DFT results

1. TiS3 in P21/m, W substituting for Ti, 1 in 8: B3PW91 (remark: doubtful) computed largest E$_{g}$ near the Fermi energy 0.954 eV [measured: undoped TiS3 (P21/m): band gap 1.0 eV]
2. MnScGe in P4/nmm: DFT-PBEsol average DOS within approximately ±0.2 eV of the Fermi level 0.673 states/eV per atom, degree of spin polarisation around E$_{F}$ -17.98 %, max. atomic spin moment m$_{s}$ 2.129 μ_B
3. K2MgGeSe4 in I-42m: DFT-PBEsol G$_{H}$ 13.71 GPa, VRH-averaged elastic modulus E 34.67 GPa, elastic constant C$_{11}$ 43.28 GPa, elastic constant C$_{12}$ 12.52 GPa, elastic constant C$_{13}$ 10.26 GPa
4. RhIrTi$_{4}$(1 0 1) in P4/mmm, 11.6 Å film: SG4 work function 3.22 eV
5. TaZr$_{5}$Hf$_{2}$N$_{8}$ in P1: DFT-HSE06 average DOS within approximately ±0.4 eV of the Fermi level 0.211 states/eV per atom
6. Sn$_{4}$Au$_{2}$PdCo(0 1 0) in C2/m, 10.3 Å film: WC (remark: doubtful: it includes the strain energy of another functional's geometry) surface formation energy 1.16 J/m2
7. USb in Fm-3m: rMS-RPBEl magnetic moment 1.33 Bohr magnetons per atom
8. Al$_{2}$PdFe$_{2}$B$_{2}$(1 0 0) in Cmmm, 4.3 Å film: HISS average DOS within approximately ±0.2 eV of the Fermi level 0.239 states/eV per atom, degree of spin polarisation around E$_{F}$ 22.36 %, max. atomic spin moment m$_{s}$ 2.788 μ_B
9. orthorhombic MoPO4 in Cmcm: DFT-r2SCAN (remark: not the ground state) max. atomic spin moment m$_{s}$ 1.988 μ_B
10. RuCo4Ni3 in Pmm2, (110) surface, 4.1 Å film: PBEsol+DMFT largest lasting magnetic moment of any d shell in the paramagnetic regime 1.278 μ_B, maximum short-time (τ = 0) d-shell moment 1.761 μ_B, ratio of the quasiparticle effective mass to the band mass 2.615
11. PdZrSrTe$_{3}$(0 1 0) in P2$_{1}$/m, 4.1 Å film: DFT-PBEsol surface formation energy 0.53 J/m2
12. MgZn5S5Se in Cm, neutral Zn vacancy (site 1 of 5), 36-atom cell, from the pure elements: DFT-HSE06 (remark: doubtful: it includes the strain energy of another functional's geometry) formation energy E$_{f}$ 4.75 eV